We ran DFT-r2SCAN on intermetallic NiZn3 (P6_3/mmc) and found that its volume is 12.6 Å³ per atom.

When FrNaCdSe2 (I-4m2) is calculated with r2SCAN+rVV10, the volume is 30.7 Å³ per atom.

When intermetallic HfTa6Sn6 (P6/mmm) is calculated with DFT-r2SCAN, the volume is 20.7 Å³ per atom.

When Ca2LaAlN (P4/mmm) is calculated with DFT-r2SCAN, the volume is 24.5 Å³ per atom.

When intermetallic Hf3Rh5 (Pbam) is calculated with DFT-r2SCAN, the volume is 16.1 Å³ per atom. In experiments on it, the volume is 15.90 Å³/atom (diffraction).

When intermetallic Zr2ZnGa2 (Fdd2) is calculated with DFT-r2SCAN, the volume is 17.9 Å³ per atom.

When intermetallic Sc4Co2RuGa (R-3m) is calculated with DFT-r2SCAN, the volume is 16.7 Å³ per atom.

When K2ReCl5F (I4mm) is calculated with r2SCAN+rVV10, the volume is 24.6 Å³ per atom.

We ran r2SCAN+U on titanium oxide (Ti5O8) (P1) and found that its volume is 10.9 Å³ per atom.

When Ca6SbO8 (Fm-3m) is calculated with DFT-r2SCAN, the volume is 14.6 Å³ per atom.

We ran r2SCAN+rVV10 on thallium cerium neptunium sulfide (Tl3Ce2NpS6) (C2/m) and found that its volume is 27.8 Å³ per atom.

When Pd8Ga2Si (C2/m) is calculated with DFT-r2SCAN, the volume is 14.9 Å³ per atom.

We ran r2SCAN+rVV10 on francium bismuth chloride (FrBiCl14) (P1) and found that its volume is 33.9 Å³ per atom.

When Ta4ZnC2As (P-6m2) is calculated with DFT-r2SCAN, the volume is 14.2 Å³ per atom.

We ran DFT-r2SCAN on intermetallic MgAg6Al3 (P2_1/m) and found that its volume is 16.7 Å³ per atom.

We ran r2SCAN+rVV10 on lithium barium copper arsenide (LiBa2CuAs2) (P-6m2) and found that its volume is 25.7 Å³ per atom.